At the HSE level, perovskite SrBiO3 shows a volume of 15.4 A^3/atom. Experimentally, it has a volume of 15.38 Å³/atom (diffraction).
According to r²SCAN, ThCr2Si2-type SrPd2Sb2 in I4/mmm has a volume of 23.8 A^3/atom.
At the r²SCAN level, NaHf2ZrN4 in R3m, No. 160 shows a volume of 12.4 A^3/atom.
At the r²SCAN level, NaPd2In4 in P4/mmm, No. 123 shows a volume of 20.5 A^3/atom.
According to r²SCAN+rVV10, Ga2Si4O11 in P1, No. 1 has a volume of 13.1 A^3/atom.
According to r²SCAN, W2Si in P-31m, No. 162 has a volume of 17.7 A^3/atom.
According to r²SCAN, Mg7Zn2 in C2/m, No. 12 (non-spin-polarized) has a volume of 20.3 A^3/atom.
According to r²SCAN, ScFeAl in Cmcm, No. 63 has a volume of 16.2 A^3/atom.
At the GGA-PBEsol level, Ti3Pd2 in P4/mmm, No. 123 shows a volume of 15.3 A^3/atom.
At the r²SCAN level, Tb2SeS in I41/amd, No. 141 shows a volume of 22.6 A^3/atom.
At the rev-vdW-DF2 level, SrGe2 in P-3m1 shows a volume of 25.4 A^3/atom. In experiments on it, the volume is 25.11 Å³/atom (diffraction).
At the r²SCAN level, RbLiSe in P4/nmm, No. 129 shows a volume of 26.6 A^3/atom.
According to r²SCAN, Mn3Co8Si5 in Pm-3m has a volume of 10.8 A^3/atom.
At the r²SCAN level, In7Sn2 in P-31m, No. 162 shows a volume of 26.6 A^3/atom.
At the r²SCAN level, Ti6AlGe in P-6m2 shows a volume of 16.2 A^3/atom.
At the r²SCAN+rVV10 level, La3BiS6 in R-3 shows a volume of 29.4 A^3/atom.
At the r²SCANh level, Al4GeS7 in Pmn21, No. 31 shows a volume of 23.8 A^3/atom.
According to r²SCAN+D4, HfTe5 in Cmcm has a volume of 34.1 A^3/atom. In the lab, HfTe5 (Cmcm) shows a volume of 32.95 Å³/atom (diffraction).
According to r²SCAN+rVV10, Cs2TlCaBr6 in Fm-3m, No. 225 has a volume of 37.5 A^3/atom.
According to r²SCAN+rVV10, As2OS2 in P-1, No. 2 has a volume of 20.1 A^3/atom.
According to r²SCAN+rVV10, stannite-type CuZn2InS4 has a volume of 20.1 A^3/atom.
At the HSE level, BaCdOS in Cmcm, No. 63 shows a volume of 21.8 A^3/atom.
At the r²SCAN level, Mg4ZnSe5 in R3m shows a volume of 25.5 A^3/atom.
At the r²SCAN level, A-site-ordered perovskite DyCu3Mn4O12 shows a volume of 9.4 A^3/atom.